Simulation summary

rock salt calcium telluride (space group Fm-3m, no. 225)
functional: HSEsol
theoretical minimum direct energy gap: 3.43 eV
theoretical Eg (with SOC): 1.87 eV
ρ: 4.41 g/cm^3
formation energy with respect to competing phases: -952 meV atom⁻¹
experiment: optical gap = 4.1 eV, density = 4.33 g/cm³ (B1)